{"compound": "VNbCB", "space_group": "R3m", "method": "GGA-PBE", "atomic volume [Å3/atom]": 10.6}
{"compound": "In2SbBi", "space_group": "P4mm", "system": "under an applied pressure of 6 GPa", "method": "r2SCAN+D3(BJ)", "atomic volume [Å3/atom]": 26.2}
{"compound": "TiTaO4", "space_group": "P-421m", "system": "-0.75% biaxial strain in the (001) plane", "method": "MACE-MPA-0 (machine-learned potential)", "atomic volume [Å3/atom]": 11.4}
{"compound": "NaLi2Sc3N3Cl3", "space_group": "Cm", "system": "(010) in-plane biaxial strain of +2.4%", "method": "r2SCAN+rVV10", "atomic volume [Å3/atom]": 15.3}
{"compound": "Hf2TiN3", "space_group": "C2/c", "method": "GGA-PBE", "atomic volume [Å3/atom]": 11.1}
{"compound": "cubic BaTiO3", "space_group": "Pm-3m", "method": "GGA-PBEsol", "atomic volume [Å3/atom]": 12.5, "observed": "volume 13.61 Å³/atom (diffraction)"}
{"compound": "YSc2In3N6", "space_group": "C2/m", "method": "GGA-PBE", "atomic volume [Å3/atom]": 13.0}
{"compound": "AlBP2", "space_group": "P-6m2", "method": "r2SCAN+D3(BJ)", "atomic volume [Å3/atom]": 20.8}